compound	symmetry	system	theory	remark	result	expt.
Hf2InC	R-3m	-	r²SCAN	-	electrical resistivity at 300 K 12.4 μΩ-cm	Hf2InC (P63/mmc): resistivity = 19 μΩ cm (300 K)
1T-HfS2	P-3m1	at 2 GPa	rVV10	without LO-TO splitting	highest-frequency Γ mode without LO–TO splitting 334 cm^-1	HfS2 (P-3m1) at ambient pressure: highest zone-centre phonon = 336 cm⁻¹ (single crystal, Raman scattering)
LaRhSi	P4/nmm	on the lattice of CaRhSi	r²SCAN+SOC	-	theoretical Eg 0.00 eV	unstrained LaRhSi (cubic, P213): band gap = 0 eV (a metal, no gap)
GaIn3As4	P-3m1	+1.5% [1-100]/[0001] shear strain	HSE	doubtful	near-Fermi-level density of states (DOS, window half-width ≈ 0.2 eV) 0.307 states/eV per atom	-